Calculated properties

| Formula | Space group | System | Theory | Remark | Result | measured |
|---|---|---|---|---|---|---|
| CSi2 | P-3m1 | - | PET-MAD-S 1.6 (machine-learned potential) | - | elastic constant C44 59.91 GPa | - |
| TiNbSi4 | Pmma | -4.5% biaxial strain in the (001) plane, other dimensions held | GGA-PBEsol | - | density of states within about 0.4 eV of the Fermi level 0.318 states/eV per atom; energy relative to the unstrained cell 90.27 meV/atom; mean in-plane stress, positive in tension -25.05 GPa | - |
| In | I4/mmm | - | PBE+D3(BJ) | - | density of states within about 0.2 eV of the Fermi level 0.464 states/eV per atom; mean Fermi velocity 14.35 10⁵ m/s | - |
| AuGaSe$_2$ | P-3m1, trigonal | - | PET-OMat-S (machine-learned potential) | - | lowest optical phonon at the zone centre (negative if imaginary) 51.63 cm⁻¹ | - |
| MgGeAs2 | Pna21 | - | BLYP+D3 | - | volume 25.2 Å³/atom | - |
| InAlPSb | R3m, rhombohedral | (0001) plane strained biaxially by -2% | GGA-PBEsol | without LO-TO splitting | top optical phonon 416 cm-1 | - |
| AgCu$_2$Sn | R-3m, rhombohedral | - | GGA-PBEsol | - | volume 15.5 Å³/atom | - |
| LiNbO3 | C2/m | - | GGA-PBEsol | - | shortest distance from Li to its first shell of neighbours 2.037 Å; longest distance from Li to its first shell of neighbours 2.074 Å | - |
| wurtzite MgO | P63mc | +2.25% biaxial strain in the (0001) plane | rigid-ion Morse (force field) | doubtful: it relaxed to a cell whose proportions differ from the given one's by over 8% | energy relative to the unstrained cell -16.86 meV/atom; mean in-plane stress, positive in tension -10.96 GPa | - |
| NbHfC$_2$ | R-3m, rhombohedral | - | DFT-LDA | - | density of states within about 0.2 eV of the Fermi level 0.320 states/eV per atom; mean Fermi velocity 6.310 10⁵ m/s | - |
| NbWMo2 | Pm | - | GGA-PBE | - | calculated band gap 0.00 eV | - |
| t-hafnia | - | [001] axis strained uniaxially by +3% | HSE06@PBE | - | calculated band gap 6.53 eV | HfO2 (phase not stated): band gap 5.6 eV (approximate, gate dielectric) |
| Ag$_2$CuSn | Pm, monoclinic | - | MACE-MPA-0 (machine-learned potential) | - | bulk modulus 75 GPa | - |
| Nb$_2$AsP | Pc, monoclinic | - | PET-OMat-S (machine-learned potential) | - | volume 17.0 Å³/atom | - |
| InAu$_7$O$_4$ | C2/m, monoclinic | +3% biaxial strain in (100), no Poisson relaxation | GGA-PBE | doubtful | mean distance to the nearest neighbour 2.143 Å; shortest distance from O to its first shell of neighbours 2.073 Å; longest distance from O to its first shell of neighbours 2.162 Å | - |
| Be$_2$YNbSi$_2$ | P-3m1, trigonal | (0001) plane strained biaxially by -1% | GGA-PBEsol | - | density of states within about 0.2 eV of the Fermi level 0.203 states/eV per atom; energy relative to the unstrained cell 3.013 meV/atom; mean in-plane stress, positive in tension -3.133 GPa | - |
| RbRu$_2$Ge$_2$ | Fddd, orthorhombic | (100) plane strained biaxially by -1% | PET-MAD-S 1.6 (machine-learned potential) | - | volume 21.6 Å³/atom | - |
| Ru$_2$GeSi | P2$_1$, monoclinic | (001) plane strained biaxially by +0.5% | GGA-PBEsol | - | longest distance from Ge to its first shell of neighbours 2.992 Å; strain normal to the (001) plane -0.564 % | - |
| ZnSiN$_2$ (zinc silicon nitride) | R3m, rhombohedral | - | GGA-PBE | without LO-TO splitting | top optical phonon 986 cm-1 | - |
| CaH$_2$O$_2$ | - | two-dimensional structure, strained +3% along both in-plane axes | GGA-PBE | - | electron affinity 1.27 eV | - |
| brookite TiO2 | Pbca | - | r²SCAN | - | volume 10.7 Å³/atom | volume 10.72 Å³/atom (diffraction) |
| Na$_2$HCl | P4/mbm, tetragonal | - | GGA-PBE | - | hole mass (harmonic mean over directions) 1.103 m_e; elastic constant C11 50.71 GPa; elastic constant C12 4.81 GPa; elastic constant C13 -1.40 GPa; elastic constant C33 82.23 GPa | - |
| beta-silicon nitride | - | (0001) plane strained biaxially by -0.75% | GGA-PBE | - | strain normal to the (0001) plane 0.315 % | - |
| Cr$_3$AgO$_6$ | C2/m, monoclinic | - | PBE+U | - | net moment 0.70 μB/atom | - |